crystal  symmetry  case  experiment  method  remark  result
Lu6 Se5  C2/m  -  -  PET-MAD-S 1.6 (machine-learned potential)  -  volume 23.4 Å³/atom
ZrGe  P63/mmc  -  -  DFT (PBEsol)  -  density of states within about 0.2 eV of the Fermi level 0.412 states/eV per atom; mean Fermi velocity 4.212 10⁵ m/s
TaNi6As  P4/mmm  -  -  DFT (r2SCAN)  -  volume 11.7 Å³/atom
Ca4 O11 Zr4  Amm2  -  -  DFT (r2SCAN)  -  volume 14.0 Å³/atom
Al1 Au1 Se4 Sn1  I-4  -  -  DFT-LDA  -  mean electron effective mass 0.07 m_e
C2 Hf3 Nb1 Si2  P3m1  +4.5% [1-100] uniaxial strain, lateral dimensions fixed  -  optB86b-vdW  -  computed band gap 0.00 eV
scheelite-type NaO4I  -  -  highest zone-centre phonon 847.3 cm⁻¹ (powder, 293 K, Raman)  DFT (PBEsol)  without LO-TO splitting  highest zone-center phonon frequency 812 cm-1
Ag1 Cu3 Nb4 O12  P1  -  -  DFT (r2SCAN)  doubtful  hole mass (harmonic mean over directions) 2.610 m_e